Calculated properties

With MS0, we obtain for a 2D slab of Po$_2$Bi$_2$S (two monolayers in the same orientation, polonium above polonium) an ionisation energy of 4.77 eV. With GGA-PBEsol, we obtain for Sc3Ru2Co (space group Cmmm) a near-Fermi-level density of states (DOS, window half-width ≈ 0.4 eV) of 0.853 states/eV per atom. Calculations on YbNiPtAs$_2$ (space group #67) ((1,1) superlattice) with GGA-PBEsol (remark: doubtful: the average over energy may be far from the value at the Fermi level itself, and can even change the other way) yield a near-Fermi-level density of states (DOS, window half-width ≈ 0.4 eV) of 1.912 states/eV per atom. With Stillinger-Weber (force field), we obtain for tiemannite (HgSe) a Hill-averaged shear modulus G$_H$ of 18.81 GPa, an E$_{Hill}$ of 50.32 GPa, a C11 of 70.47 GPa, a C12 of 42.16 GPa, a C44 of 22.76 GPa and a VRH Poisson's ratio of 0.338. Measurements on it find a shear modulus of 14.8 GPa (isotropic average of measured elastic constants), a C11 of 62.2 GPa (zinc blende, 292 K, ultrasound), a C12 of 46.4 GPa (ultrasonic), a C44 of 22.7 GPa (zinc blende, 292 K, ultrasound) and a Poisson's ratio of 0.361 (isotropic average of measured elastic constants). With r²SCAN, we obtain for IrCoGe (space group #129) a density of 13.38 g/cm3, an average nearest-neighbor distance of 2.420 angstrom, an a of 3.644 angstrom, a c lattice constant of 6.055 angstrom and an average distance from Ge to its 9 nearest neighbors of 2.507 angstrom. With LDA, we obtain for VCrN (space group P31m) (1 + 1 superlattice) an enthalpy of formation of -0.99 eV atom⁻¹. Calculations on GeGaBiSe (space group P3m1) with r2SCAN+D3(BJ) yield a calculated band-gap energy of 0.45 eV. Calculations on Zn$_2$Si (space group #225) with PET-OMat-S (machine-learned potential) yield a VRH Poisson's ratio of 0.394, an aggregate compressional wave velocity V$_P$ of 4.197 km s⁻¹, an aggregate shear-wave velocity V$_S$ of 1.756 km s⁻¹ and a Θ$_D$ (elastic) of 229.1 K.